Computed values

According to HISS, Sc₂GeSe [R-3m, rhombohedral] (+2.25% shear, axes [0001] and [1-100]) has a softest optical mode frequency at q = 0 (negative if unstable) of 133.2 cm⁻¹.
According to r²SCAN, Al₂Ag₂Se₃S [C2, monoclinic] (remark: doubtful) has a hole eff. mass (directional harmonic avg.) of 0.588 m_e.
According to PBE0, Zn₄S₃Te [R3m, rhombohedral] (-4.5% [0001] uniaxial strain) has a softest optical mode frequency at q = 0 (negative if unstable) of 40.77 cm⁻¹.
At the PET-MAD-S 1.6 (machine-learned potential) level, PdZr₆Si₂ [P-62m, hexagonal] shows a modulus of rigidity (Hill average) of 50.39 GPa, a Young's modulus (Voigt–Reuss–Hill average) of 131.2 GPa, a c11 of 181.2 GPa, a c12 of 59.21 GPa, a c13 of 93.98 GPa and a c33 of 135.8 GPa.
At the GGA-PBEsol level, TiHfN₂S [I4mm, tetragonal] shows a Γ-point frequency of the computational cell's topmost phonon branch of 828.8 cm⁻¹.
According to HSE, GaAgGeSe₄ [I-4, tetragonal] has a Debye temperature from elastic wave velocities of 212.2 K.
According to r²SCAN, CuAgSr₂S₄ [C2/m, monoclinic] has a modulus of rigidity (Hill average) of 18.26 GPa, a Young's modulus (Voigt–Reuss–Hill average) of 48.94 GPa, a ν_VRH of 0.340, a longitudinal sound velocity v_l (polycrystalline) of 4.284 km/s and an aggregate shear-wave velocity V_S of 2.110 km/s.
At the HSE level, Cu₂AgLi₂ [I4/mmm, tetragonal] shows a mean density of states in a window of roughly ±0.4 eV centred on E_F of 0.239 states/eV per atom and a Γ-point frequency of the computational cell's topmost phonon branch of 388.1 cm⁻¹.
At the DD-r2SCANH level, CaSrO₄ [C2, monoclinic] shows a calculated min. direct gap of 7.479 eV.
At the HSE level, Ca₂AsSb₂ [Immm, orthorhombic] shows a formation energy of -0.8 eV per atom.
At the HSE06+D3(BJ) level, 1T-TiSe₂ shows a V/N of 20 A^3/atom. In experiments on it, the volume is 21.80 Å³/atom (diffraction).
According to mTASK, BeK₂Rb₂AsP [R3m, rhombohedral] has a calculated min. direct gap of 3.931 eV.
At the r²SCAN level, RuNb₂ [Fmmm, orthorhombic] (remark: doubtful) shows a c lattice constant of 9.681 Å.
At the AM05 level, NaLi2BrI2 [I4/mmm] (at 2 GPa) shows a softest optical mode frequency at q = 0 (negative if unstable) of 48.40 cm⁻¹, a mean electronic dielectric constant ε_∞ of 3.869, a directionally averaged long-wavelength refractive index of 1.967 and an extraordinary minus ordinary refractive index of -0.027.
At the r²SCAN level, V₂TiSrO₈ [P-3m1, trigonal] shows a m_e* of 1.09 m_e.
At the GGA-PBEsol level, RhKSe₂ [R3m, rhombohedral] shows a V/N of 22 A^3/atom.
According to GGA-PBEsol, NaHSe [C2] has a softest optical mode frequency at q = 0 (negative if unstable) of 48.44 cm⁻¹, a mean electronic dielectric constant ε_∞ of 2.954 and a directionally averaged long-wavelength refractive index of 1.719.
According to HSE, AlSb [P4₂/mnm, tetragonal] (remark: without LO-TO splitting) has a highest optical phonon frequency at Γ of 336 cm⁻¹. Measurements on AlSb (F-43m) find a highest zone-centre phonon of 319 cm⁻¹ (infrared reststrahlen reflectivity).
At the r²SCAN level, Cu₉Au₂Ag [P-3m1, trigonal] shows a formation energy of 0.0 eV per atom.
According to GGA-PBEsol, beta-TeO₃ (remark: doubtful: two programs disagree under PBEsol) has a calculated min. direct gap of 1.252 eV.
According to r²SCAN, thortveitite (Sc₂Si₂O₇) [C2/m, monoclinic] ((100) plane strained biaxially by +3%, remaining dimensions unchanged) has a softest optical mode frequency at q = 0 (negative if unstable) of 146.4 cm⁻¹, a mean electronic dielectric constant ε_∞ of 3.342 and a directionally averaged long-wavelength refractive index of 1.828. Experimentally, unstrained Sc2Si2O7 (C2/m) has a refractive index of 1.785 (at 589 nm, middle principal value).
According to r²SCAN, Ga₃InP₂Sb₂ [P-4m2, tetragonal] has a formation energy of -0.3 eV per atom.
According to r²SCAN, Al₃PtLa₂ [R-3m, rhombohedral] (pressure: 2 GPa) has a V/N of 21 A^3/atom.
According to HSEsol, Al₃InN₂P₂ [Cm, monoclinic] (remark: doubtful) has a calculated min. direct gap of 0.568 eV.
At the MACE-MPA-0 (machine-learned potential) level, scheelite NbLaO₄ (under biaxial strain of +1.6% in the (001) plane) shows an energy difference ΔE with respect to the unstrained lattice of 4.810 meV/atom and an average in-plane stress (tensile positive) of 3.236 GPa.
At the r2SCAN+D4 level, alpha-CF₄ (pressure: 4 GPa) shows a calculated min. direct gap of 11.19 eV.
According to HSE, GaPd₂ZnSr [I-4m2, tetragonal] has a V/N of 20 A^3/atom.
At the GW (G0W0 from HSE06) level, GaInCu₂O₄ [C2/m, monoclinic] shows a calculated energy band gap of 2.3 eV.
At the HSE level, rock-salt CaO [Fm-3m, cubic] (+1.5% [110] uniaxial strain) shows a calculated min. direct gap of 5.630 eV. Experiment gives unstrained CaO (NaCl structure, Fm-3m) a smallest direct gap of 6.88 eV (2 K, at X).
According to DFT-LDA, Ba3BeN2Se [P4/mmm] (remark: without LO-TO splitting) has a highest optical phonon frequency at Γ of 1136 cm⁻¹.
According to GGA-PBEsol, NiPdCl₆ [R-3, rhombohedral] (remark: not the ground state) has a modulus of rigidity (Hill average) of 24.99 GPa, a Young's modulus (Voigt–Reuss–Hill average) of 62.34 GPa, a c11 of 63.55 GPa, a c12 of 14.26 GPa, a c13 of 36.15 GPa and a c33 of 90.31 GPa.
According to r²SCAN, Na₂GeBr₄ [Cmmm, orthorhombic] has a softest optical mode frequency at q = 0 (negative if unstable) of -59.38 cm⁻¹, a mean electronic dielectric constant ε_∞ of 3.543 and a directionally averaged long-wavelength refractive index of 1.882.